- fcc Ir [Fm-3m, No. 225]: DFT-LDA bulk modulus K 406 GPa [measured: bulk modulus = 341 GPa (fcc, 300 K, neon pressure medium, to 70 GPa, XRD compression)]
- CsCl-type InRh [Pm-3m, No. 221], using the ZrRh cell parameters: DFT (PBEsol) bulk modulus K 127 GPa
- HgY [Pm-3m], on the lattice of MgY: MACE-MPA-0 (machine-learned potential) bulk modulus K 46 GPa
- BaCaF2Cl2 [R3m, No. 160]: PBE+D3 bulk modulus K 46 GPa
- WPdSi [Cm, No. 8]: PET-OMAD-S (machine-learned potential) bulk modulus K 225 GPa
- TaNbP2 [C2]: PET-OMat-S (machine-learned potential) bulk modulus K 197 GPa
- ordered Ga0.5Al0.5N [P4/mmm, No. 123]: DFT (PBEsol) bulk modulus K 249 GPa
- CdZn2S3 [P3m1, No. 156]: DFT-LDA bulk modulus K 77 GPa
- MnZn3SeTe3 [Amm2]: PET-OMat-S (machine-learned potential) bulk modulus K 44 GPa
- ScSnSe2I [I-4m2]: DFT (PBE) bulk modulus K 37 GPa
- black As: PBE+D3(BJ) bulk modulus K 37 GPa [measured: As (R-3m): bulk modulus = 59 GPa]
- alpha-GeS: DFT-LDA bulk modulus K 46 GPa [measured: bulk modulus = 40.7 GPa (alpha-SnS type)]
- MgHfTa2O8 [P2, No. 3]: MACE-MPA-0 (machine-learned potential) bulk modulus K 158 GPa
- Fe5Co4Ni [P4/mmm, No. 123]: EAM (force field) bulk modulus K 174 GPa
- TiNbRu2 [P4/mmm, No. 123]: DFT (PBEsol) bulk modulus K 245 GPa
- Hf2N2Se [P-3m1]: r2SCAN meta-GGA bulk modulus K 172 GPa
- NaScPBr [R3m, No. 160]: MACE-MPA-0 (machine-learned potential) bulk modulus K 36 GPa
- Ga3AlN4 [P3m1]: GFN1-xTB (tight binding) bulk modulus K 98 GPa
- fcc Rh: MACE-MPA-0 (machine-learned potential) bulk modulus K 298 GPa [measured: bulk modulus = 269 GPa]
- InGaAlSb3 [P3m1, No. 156]: PET-MAD-S 1.6 (machine-learned potential) bulk modulus K 46 GPa
- Rb2Ge2Cl3I3 [Pmmm]: rev-vdW-DF2 bulk modulus K 23 GPa
- ordered SrGa1.5Al2.5 [P2, No. 3]: PET-OMat-S (machine-learned potential) bulk modulus K 52 GPa
- L10 FePt: DFT (PBE) bulk modulus K 204 GPa [measured: FePt (L1_0 tetragonal, P4/mmm): bulk modulus = 231 GPa (300 K, high-pressure synchrotron powder XRD)]
- spinel CdCr2Se4 [Fd-3m, No. 227]: DFT (PBE) bulk modulus K 66 GPa [measured: bulk modulus = 81 GPa (powder, 300 K, synchrotron XRD in helium)]
- rock-salt TlBr, using the TlCl cell parameters: DFT (PBE) bulk modulus K 28 GPa [measured: unstrained TlBr (Pm-3m): bulk modulus = 22.46 GPa]
- InGaAlAs3 [P3m1, No. 156], using the InGaAlSb3 cell parameters: DFT (PBEsol) bulk modulus K 18 GPa
- C [Fd-3m]: DFT (PBE) bulk modulus K 436 GPa [measured: bulk modulus = 441.8 GPa (diamond, single crystal, 300.7 K, adiabatic)]
- B1 InN, using the ScN cell parameters: DFT-LDA bulk modulus K 340 GPa [measured: unstrained InN (Fm-3m): bulk modulus = 170 GPa]
- ZnAg7 [Pmm2, No. 25]: MACE-MPA-0 (machine-learned potential) bulk modulus K 78 GPa
- rock-salt SnP [Fm-3m, No. 225]: optB86b-vdW bulk modulus K 78 GPa
- MgCdSSe [R3m, No. 160]: DFT-LDA bulk modulus K 80 GPa
- AgLiTa2O6 [Cmmm, No. 65]: MACE-MPA-0+D3(BJ) (machine-learned potential) bulk modulus K 166 GPa